Task: estimate the r2SCAN meta-GGA result for tetragonal Nb₅Ge₃ (T/K = 300) (remark: metallic, and in good metals electrons carry most of the heat; the lattice part leaves out scattering by electrons, so may be too high).
Answer: electronic thermal conductivity by Wiedemann Franz at 300 K 21 W/(m K), lattice thermal conductivity (a) 9.4 W/(m K), lattice thermal conductivity (b) 9.4 W/(m K) and lattice thermal conductivity (c) 9.0 W/(m K)

Task: estimate the r2SCAN + spin-orbit coupling result for hole carriers in CdAg₂SiTe₄ (I4̄2m, #121) (remark: The undoped crystal's own electrons and holes change the coefficient by 10 μV/K or more up to 10¹⁸ per cm³ at 600 K and up to 10¹⁹ at 900 K, and the second set's often at heavier doping and lower temperature too. Those values, of which some even have their sign reversed, hang on the gap, and on giving electrons and holes the same relaxation time. r2SCAN usually makes a gap too narrow. HSE06 gives these bands a gap of 0.90 eV).
Answer: Seebeck coefficient at 300 K (doping 1e+18 per cm³) 388 μV/K, Seebeck coefficient at 300 K (doping 1e+19 per cm³) 221 μV/K, Seebeck coefficient at 300 K (doping 1e+20 per cm³) 109 μV/K and Seebeck coefficient at 300 K (doping 1e+21 per cm³) 52 μV/K

Task: estimate the HSE06 hybrid DFT result for CrBeY₃S₇ (P6₃, #173).
Answer: electronic permittivity 6.57, refractive index 2.56, birefringence 0.094, reflectance below the gap 0.193 and electronic polarisability 37.2 Å³ per formula unit

Q: What does r2SCAN+U and HSE06 give for SrFe₃C₄O₁₂ (R3, #146)?
A: The electronic permittivity is 2.98, the ionic permittivity is 7.17, the refractive index is 1.73, the birefringence is 0.199, the reflectance below the gap is 0.071 and the electronic polarisability is 20.7 Å³ per formula unit.

Task: estimate the r2SCAN+U result for BaFe₂P₂O₇F₂ (Pmmn, #59).
Answer: rms displacement along one axis at 0 K (Ba) 0.039 Å, rms displacement along one axis at 0 K (Fe) 0.044 Å, rms displacement along one axis at 0 K (P) 0.040 Å, rms displacement along one axis at 0 K (O) 0.058 Å and rms displacement along one axis at 0 K (F) 0.069 Å

Q: What does r2SCAN meta-GGA give for inverse spinel Mg2SnO4 (Imma)?
A: The static permittivity is 8.1.
Experimentally, Mg2SnO4 (alloy, Fd-3m) has a static permittivity of 7.6 (microwave cavity).

Task: estimate the r2SCAN meta-GGA result for K₃B₆O₁₀Cl (R3m, #160).
Answer: rms displacement along one axis at 0 K (K) 0.062 Å, rms displacement along one axis at 0 K (B) 0.052 Å, rms displacement along one axis at 0 K (O) 0.057 Å and rms displacement along one axis at 0 K (Cl) 0.072 Å

Task: estimate the r2SCAN+U result for CrCaB₃O₇ (Cmme, #67) (T/K = 300).
Answer: frequency below which heat is carried in 100 nm grains (50%) 182 cm-1 and frequency below which heat is carried in 100 nm grains (90%) 520 cm-1

Q: What does r2SCAN+rVV10 give for K₂CdSbS₄H (P1̄, #2)?
A: The highest phonon frequency is 2617 cm-1, the mean phonon frequency is 264 cm-1, the Debye temperature of the mean phonon frequency is 507 K, the widest phonon gap is 2048 cm-1, the zero point energy is 49.1 meV/atom and the isochoric specific heat at 298 K is 0.452 J/(g K).

Task: estimate the HSE06 + spin-orbit coupling result for mobile electrons in La₂Ba₂O₅ (Pnma, #62).
Answer: Seebeck coefficient at 900 K (doping 1e+18 per cm³) -551 μV/K, Seebeck coefficient at 900 K (doping 1e+19 per cm³) -354 μV/K and Seebeck coefficient at 900 K (doping 1e+20 per cm³) -169 μV/K

Task: estimate the HSE06 + spin-orbit coupling result for hole carriers in Al₂SiS (I4̄2d, #122).
Answer: Seebeck coefficient at 300 K (doping 1e+18 per cm³) 597 μV/K, Seebeck coefficient at 300 K (doping 1e+19 per cm³) 400 μV/K, Seebeck coefficient at 300 K (doping 1e+20 per cm³) 219 μV/K and Seebeck coefficient at 300 K (doping 1e+21 per cm³) 110 μV/K

Task: estimate the HSE06 + spin-orbit coupling result for mobile electrons in Zn₂TeSe (R3m, #160).
Answer: Seebeck coefficient at 900 K (doping 1e+18 per cm³) -393 μV/K, Seebeck coefficient at 900 K (doping 1e+19 per cm³) -206 μV/K and Seebeck coefficient at 900 K (doping 1e+20 per cm³) -74 μV/K